PbBi$_{3}$Fe$_{3}$TiO$_{12}$ (space group R3, no. 146) was studied in BEEF-vdW, where its largest local spin magnetic moment μ$_{spin}$ equals 3.991 Bohr magnetons.
Sr2VO3 (space group C2/m) was studied in AM05, where its largest local spin magnetic moment μ$_{spin}$ equals 2.331 Bohr magnetons.
Within DFT-HSE06, CuMoO$_{4}$ (space group C2/c, no. 15) is found to have a largest local spin magnetic moment μ$_{spin}$ of 0.770 Bohr magnetons.
SrCaFeN$_{2}$ (space group C2/m, no. 12) (-0.75% uniaxial strain along [100]) was studied in AK13, where its largest local spin magnetic moment μ$_{spin}$ equals 3.047 Bohr magnetons.
Within DFT-HSE06, Mg$_{2}$ZrMnN$_{4}$ (space group P2/m, no. 10) (on the lattice of Mg2ZrTiN4) is found to have a largest local spin magnetic moment μ$_{spin}$ of 3.293 Bohr magnetons.
Ca$_{6}$Cr$_{2}$O (space group Fm-3m, no. 225) was studied in HISS (remark: not the ground state), where its largest local spin magnetic moment μ$_{spin}$ equals 4.797 Bohr magnetons.
cubic perovskite TlNiF$_{3}$ (space group Pm-3m, no. 221) (+2% biaxial strain in the (110) plane) was studied in r²SCAN+rVV10, where its largest local spin magnetic moment μ$_{spin}$ equals 1.745 Bohr magnetons.
Within DFT-r2SCAN, Rh$_{2}$Ni$_{3}$ (space group Immm, no. 71) (+1.5% biaxial strain in the (001) plane) (remark: doubtful) is found to have a largest local spin magnetic moment μ$_{spin}$ of 0.931 Bohr magnetons.
Cs$_{2}$LiFeCl$_{6}$ (space group Fm-3m, no. 225) was studied in DFT (LDA) (remark: not the ground state), where its largest local spin magnetic moment μ$_{spin}$ equals 3.764 Bohr magnetons.
Within PBEsol0, CdMoF6 (space group R-3) (+1.6% biaxial strain in the (0001) plane) is found to have a largest local spin magnetic moment μ$_{spin}$ of 1.289 Bohr magnetons.
Sr$_{2}$RuZnO$_{6}$ (space group I4/m, no. 87) was studied in DFT-HSE06, where its largest local spin magnetic moment μ$_{spin}$ equals 1.165 Bohr magnetons.
CuMnO$_{2}$ (space group P-1, no. 2) (+1% uniaxial strain along [100]) was studied in PBEsol+U, where its largest local spin magnetic moment μ$_{spin}$ equals 3.814 Bohr magnetons. In the lab, unstrained CuMnO2 (triclinic, magnetically ordered, P-1) shows an ordered moment of 3.05 μB (powder, for Mn, earlier neutron diffraction).
CaCo$_{3}$V$_{4}$O$_{12}$ (space group Im-3, no. 204) was studied in DFT-PBEsol, where its largest local spin magnetic moment μ$_{spin}$ equals 1.351 Bohr magnetons.
Within HSE06+D3(BJ), VZrPt$_{2}$S$_{8}$ (space group P3m1, no. 156) is found to have a largest local spin magnetic moment μ$_{spin}$ of 1.251 Bohr magnetons.
Within DFT-PBEsol, Ca$_{2}$CuF$_{8}$ (space group C2/m, no. 12) (+1% biaxial strain in the (010) plane) is found to have a largest local spin magnetic moment μ$_{spin}$ of 0.497 Bohr magnetons, an E$_{strain}$ of 0.862 meV/atom and an average in-plane stress (tensile positive) of 1.655 GPa.
Within DFT-PBEsol, Eu2H3Br (space group P-3m1) is found to have a largest local spin magnetic moment μ$_{spin}$ of 6.621 Bohr magnetons.